Hf3ZrO8 (space group Pmm2), pressurized to 4 GPa | MACE-MPA-0+D3(BJ) (machine-learned potential) (remark: without LO-TO splitting) | ω_max(Γ) 711 cm⁻¹
Ba3HfTi2O9 (space group P-3m1) | MACE-MPA-0 (machine-learned potential) (remark: without LO-TO splitting) | ω_max(Γ) 745 cm⁻¹
gray selenium (Se) | optB88-vdW (remark: without LO-TO splitting) | ω_max(Γ) 197 cm⁻¹ [experiment: highest zone-centre phonon 237 cm⁻¹ (trigonal, A1 mode, Raman scattering)]
CsLuS2 (space group R-3m) | PBE (remark: without LO-TO splitting) | ω_max(Γ) 270 cm⁻¹
Li3Pb (space group Fm-3m), on the lattice of Li3Ge | PET-OMAD-S (machine-learned potential) (remark: without LO-TO splitting) | ω_max(Γ) 416 cm⁻¹
cubic WO3, -3% biaxial (110) strain at constant perpendicular cell length | PET-OMAD-S (machine-learned potential) (remark: without LO-TO splitting) | ω_max(Γ) 736 cm⁻¹
Sc4In3N7 (space group C2/m), +2% axial strain along [010] at fixed cross-section | PBE (remark: without LO-TO splitting) | ω_max(Γ) 555 cm⁻¹
Mo3Pd (space group Pm-3m), fixed Mo3Ni cell | PBEsol (remark: without LO-TO splitting) | ω_max(Γ) 282 cm⁻¹
Mn9PtNi2 (space group P4/mmm) | PET-OMat-S (machine-learned potential) (remark: not the ground state; without LO-TO splitting) | ω_max(Γ) 253 cm⁻¹
RbBe2BO3F2 (space group R32) | PBE (remark: without LO-TO splitting) | ω_max(Γ) 1266 cm⁻¹
ZrZn3 (space group Fm-3m) | PET-MAD-S 1.6 (machine-learned potential) (remark: without LO-TO splitting) | ω_max(Γ) 205 cm⁻¹
InGaS3 (space group R3c), biaxially strained by -3% in the (0001) plane | PBEsol (remark: without LO-TO splitting) | ω_max(Γ) 367 cm⁻¹
Fe4Co5Pd (space group Cmmm) | SevenNet-0 (machine-learned potential) (remark: doubtful: it relaxed to a cell whose proportions differ from the given one's by over 8%; without LO-TO splitting) | ω_max(Γ) 290 cm⁻¹
SrCaNb2O6 (space group Fm-3m) | MACE-MPA-0 (machine-learned potential) (remark: without LO-TO splitting) | ω_max(Γ) 728 cm⁻¹
Ru5Ir (space group R32) | vdW-DF-C09 (remark: without LO-TO splitting) | ω_max(Γ) 271 cm⁻¹
paraelectric LiNbO3 (space group R-3c) | PBE (remark: without LO-TO splitting) | ω_max(Γ) 849 cm⁻¹ [experiment: LiNbO3 (R-3): highest zone-centre phonon 738 cm⁻¹ (powder, Raman scattering)]
SbNi2AlO6 (space group R3) | PET-OMat-S (machine-learned potential) (remark: without LO-TO splitting) | ω_max(Γ) 694 cm⁻¹
argutite (GeO2), +2% biaxial (100) strain at constant perpendicular cell length | PBE (remark: without LO-TO splitting) | ω_max(Γ) 741 cm⁻¹ [experiment: unstrained GeO2 (rutile-type, P42/mnm): highest zone-centre phonon 873 cm⁻¹ (300 K, micro-Raman spectroscopy)]
PbSiC2 (space group R3m) | PBEsol (remark: without LO-TO splitting) | ω_max(Γ) 807 cm⁻¹
YGaN2 (space group P3m1) | vdW-DF2 (remark: without LO-TO splitting) | ω_max(Γ) 562 cm⁻¹
CaMgFeH6 (space group F-43m) | PBEsol (remark: without LO-TO splitting) | ω_max(Γ) 1808 cm⁻¹
CdCuS2 (space group P3m1) | PBEsol (remark: without LO-TO splitting) | ω_max(Γ) 319 cm⁻¹
V2CN (space group P4/mmm), biaxially strained by -2.4% in the (110) plane | GFN1-xTB (tight binding) (remark: without LO-TO splitting) | ω_max(Γ) 570 cm⁻¹
TaRuCoAl (space group P4mm) | PBEsol (remark: without LO-TO splitting) | ω_max(Γ) 374 cm⁻¹